First-principles data

crystal  symmetry  system  theory  remark  result  experimental value
Tb2O3  P-3m1  -  r2SCAN  -  cell volume per atom 13.8 Å3/atom  Tb2O3 (C2/m): volume = 14.19 Å³/atom (diffraction)
Cu5Al4  I4/mmm  (110) surface, 11.1 Å film  HISS  doubtful: the k-mesh, or the interpolation on it, may be too coarse  work function 4.47 eV  -
CsK2OsO4  I-4m2  -  LDA  -  DOS near EF (about ±0.4 eV) 0.516 states/eV per atom; spin polarization near EF 46.29 %; highest spin moment of any atom 0.563 Bohr magnetons  -
MgZrRhCu  F-43m  -  PBEsol  -  DOS near EF (about ±0.4 eV) 0.715 states/eV per atom  -